First-principles data

Compound; Space group; Case; measured; Method; Result
tetragonal Y2Fe14B; P42/mnm; -; ordered moment = 2.25 μB (for Fe, 16k1 site, neutron diffraction); B3LYP; "site-resolved spin magnetic moment of Y 0.45 Bohr magnetons; site-resolved spin magnetic moment of Fe 3.08 Bohr magnetons; site-resolved spin magnetic moment of B 0.30 Bohr magnetons"
orthorhombic Ag2GeS3; Cmc21; single point on the r2SCAN geometry; smallest direct gap = 2.13 eV (powder, UV-vis diffuse reflectance); PBE0; calculated E_g^dir 2.45 eV